{"formula": "phosphorus oxynitride", "sg": "Cc", "xc": "r2SCAN meta-GGA", "ΔHf [eV atom⁻¹]": -1.25, "observed": "PON (alloy, I-42d): formation enthalpy = -371.7 kJ/mol (298 K, high-temperature solution calorimetry in sodium molybdate melt)"}